Computed values

Calculations on YScAl2N4 (P2/m) (+3.6% biaxial strain in the (001) plane, other dimensions held) with GGA-PBEsol yield a computed minimum direct energy gap of 0.839 eV.
With GGA-PBEsol, we obtain for Bi2Te2SeS (P-1) (on the lattice of Sb2Te2SeS) a lowest optical phonon frequency at Γ (imaginary shown as negative) of 29.27 1/cm.
Calculations on Pt3TeS2Se3 (Cm) (-3% uniaxial strain along [010], other dimensions held) with vdW-DF3-opt1 yield a D(E) averaged from about 0.2 eV below to about 0.2 eV above E_F of 0.172 states/eV per atom.
Calculations on Pb3SnSTe3 (R3m) (+2% uniaxial strain along [0001], other dimensions held) with HSE yield an average nearest-neighbor distance of 3.085 Å, a shortest Te–X distance (X in the first shell) of 3.093 Å and a maximum first-shell Te–neighbour separation r_max of 3.395 Å.
With PET-MAD-S 1.6 (machine-learned potential), we obtain for B2PAs (P-4m2) (at 4 GPa) an atomic volume of 12.3 Å3/atom.
Calculations on TlAgSe (P4/nmm) with GGA-PBEsol (remark: without LO-TO splitting) yield a highest-frequency Γ mode without LO–TO splitting of 145 1/cm.
Calculations on Ca2PtZn (Amm2) with HSE (remark: without LO-TO splitting) yield a highest-frequency Γ mode without LO–TO splitting of 205 1/cm.
With r²SCAN, we obtain for Mg2Zn2SnWO8 (C2/m) a D(E) averaged from about 0.4 eV below to about 0.4 eV above E_F of 0.200 states/eV per atom.
With r²SCAN, we obtain for Ca2LuWO6 (C2/m) a mass per unit volume of 6.943 g cm⁻³, an average nearest-neighbor distance of 2.062 Å, a unit cell dimension a of 9.643 Å, a b of 5.710 Å, a c of 5.647 Å and a conventional unit-cell parameter β of 124.6 degrees.
With r²SCAN, we obtain for HgGa4Sb4Te (R3m) an E_form of -0.21 eV per atom.
With DFT-LDA, we obtain for Bi3SbS3Te3 (Pm) (remark: doubtful: it includes the strain energy of another functional's geometry) an E_form of -0.29 eV per atom.
Calculations on NaLiZrSe3 (C2/m) (+1.6% biaxial strain in the (001) plane) with GGA-PBEsol yield an atomic volume of 22.2 Å3/atom.
With GGA-PBEsol, we obtain for ordered PbSi0.25Ge0.75 (Pmm2) a D(E) averaged from about 0.2 eV below to about 0.2 eV above E_F of 0.460 states/eV per atom.
With r²SCAN, we obtain for LuTiAl6 (P-6m2) a basal-plane ρ_e-ph at room temperature of 43.32 uOhm cm, a phonon-limited electrical resistivity ρ_c at room temperature of 54.73 uOhm cm, an electron-phonon mass enhancement parameter λ of 0.521 and a mean free path of electrons at room temperature of 4.426 nm.
Calculations on ordered Cd0.25Hg0.75S (P-43m) with PET-OMat-S (machine-learned potential) yield an E_form of -0.25 eV per atom.
With r²SCAN+D3(BJ), we obtain for Ba3Lu4O9 (R32) (+2% biaxial strain in the (0001) plane) a computed band gap E_g of 3.50 eV. In the lab, unstrained Ba3Lu4O9 (R3) shows a band gap of 5.64 eV (powder, diffuse reflectance).
With HSEsol+SOC, we obtain for LiThNSe (R-3m) a computed minimum direct energy gap of 2.784 eV.
With r²SCAN, we obtain for LiIrTe2 (P-3m1) a lowest optical phonon frequency at Γ (imaginary shown as negative) of 146.8 1/cm.
Calculations on 3R-ScCuO2 with HSE06+BSE yield an exciton binding energy (lowest direct state) of 0.317 eV, an energy of the first bright exciton of 3.342 eV and a RI at 589 nm (incl. excitons) of 2.472. When ScCuO2 (R-3m) is measured, the exciton binding is 0.38 eV (the top of a reported range from 0.3 eV).
Calculations on AsSBr (P-1) (at 4 GPa) with DFT-LDA yield an atomic volume of 21.3 Å3/atom.
Calculations on Ca2CdIBr5 (Cm) with r²SCAN+D3(BJ) yield a unit cell dimension a of 14.62 Å, a b of 4.185 Å, a c of 9.860 Å, a mass per unit volume of 4.063 g cm⁻³, an average nearest-neighbor distance of 2.866 Å and a conventional unit-cell parameter β of 103.1 degrees.
Calculations on Ca3Au2 (P-3m1) with r²SCAN yield an atomic volume of 27.9 Å3/atom.
Calculations on YPd (Cmcm) with PET-MAD-S 1.6 (machine-learned potential) (remark: without LO-TO splitting) yield a highest-frequency Γ mode without LO–TO splitting of 167 1/cm.
Calculations on BeZnPbTe3 (Cc) (on the lattice of BeZnCdTe3) with GGA-PBEsol (remark: without LO-TO splitting) yield a highest-frequency Γ mode without LO–TO splitting of 498 1/cm.